Calculated properties

orthorhombic Sr₂CuF₆ in Cmce by r2SCAN meta-GGA => longest distance from Cu to its first shell of neighbours 1.893 Å
Cs2TlCl3 in Immm by PET-OMAD-S (machine-learned potential) => lowest optical phonon at the zone centre (negative if imaginary) -52.56 cm⁻¹
cubic Pb₂C in Fm3̄m by DFT (PBEsol) => volume 23 Å³/atom
L12 TiIr3 in Pm-3m by HSE06 hybrid DFT => volume 14 Å³/atom; vs lab value: volume = 14.36 Å³/atom (diffraction)
tetragonal ScNiNS in P4/mmm by revTPSS => density of states within about 0.2 eV of the Fermi level 0.396 states/eV per atom, mean Fermi velocity 5.509 10⁵ m/s
orthorhombic SbAlBP₃ in Imm2 by DFT (PBEsol) => volume 20 Å³/atom
hexagonal KYO₂ in P6₃/mmc, at 10 GPa by DFT (PBEsol) => shear modulus (Hill average) 65.96 GPa, Young's modulus (Hill average) 169.5 GPa, elastic constant C11 251.5 GPa, elastic constant C12 94.81 GPa, elastic constant C13 74.73 GPa
rhombohedral YPd₄Cu₂In in R3̄m by PET-OMAD-S (machine-learned potential) => lowest optical phonon at the zone centre (negative if imaginary) 46.57 cm⁻¹
monoclinic W₂TiS₅Te in Cm by PET-MAD-S 1.6+D3(BJ) (machine-learned potential) => shear modulus (Hill average) 24.59 GPa, Young's modulus (Hill average) 61.67 GPa, Poisson's ratio (Hill average) 0.254
delafossite AgGaO₂ in R3̄m, +0.75% biaxial strain in the (0001) plane by MVS => hole mass (harmonic mean over directions) 0.977 m_e
orthorhombic BaLi₂Al in Cmcm by MACE-MPA-0 (machine-learned potential) => energy of formation -0.1 eV/atom
V5Se2S2 in C2/m, +1.2% biaxial strain in the (001) plane by HSE06 hybrid DFT => density of states within about 0.2 eV of the Fermi level 0.414 states/eV per atom, energy relative to the unstrained cell 3.747 meV/atom, mean in-plane stress, positive in tension 3.284 GPa
SrSnO3 in Imma, at 10 GPa by TASK => theoretical band gap 4.0 eV; vs lab value: SrSnO3 (orthorhombic perovskite, Pnma) at ambient pressure: band gap = 4.27 eV (indirect)
trigonal Pb₅MgSe₃Te₃ in P3m1 by HSE06 hybrid DFT => theoretical smallest direct gap 1.091 eV
hexagonal MnGa₂Al₆ in P6̄2m, P-62m order with 0% unlike pairs by HSE06 hybrid DFT => theoretical band gap 0.0 eV
monoclinic AuBr₃ in P2₁/c by HLE17 => hole mass (harmonic mean over directions) 2.971 m_e
hexagonal TiMoPbC in P6₃mc by DFT (PBEsol) (remark: without LO-TO splitting) => top optical phonon 671 cm-1
rhombohedral GeZrO₃ in R3m by HSE06 hybrid DFT (remark: doubtful: two programs disagree under PBEsol) => volume 14 Å³/atom
tetragonal Co₄Pt₅Cd in P4/mmm by DFT-LDA => density of states within about 0.2 eV of the Fermi level 1.047 states/eV per atom, spin polarisation near the Fermi level -53.82 %, shear modulus (Hill average) 106.0 GPa, Young's modulus (Hill average) 278.8 GPa, elastic constant C11 456.4 GPa, elastic constant C12 121.8 GPa
hexagonal TiMoS₄ in P6̄m2, +2% biaxial strain in the (0001) plane, other dimensions held by r2SCAN meta-GGA => density of states within about 0.2 eV of the Fermi level 0.347 states/eV per atom
Hf3Si2 in P4/mbm by N12 => energy of formation -1.0 eV/atom
trigonal PbHgSe₂ in P3m1 by mTASK => mean electron mass 0.19 m_e
tetragonal TiMnSb in P4/nmm by DFT (PBEsol) => density of states within about 0.2 eV of the Fermi level 0.582 states/eV per atom
SbOCl in P4/nmm by DFT (PBEsol) => energy of formation -1.2 eV/atom; vs lab value: SbOCl (P21/c): formation enthalpy = -374 kJ/mol (298.15 K)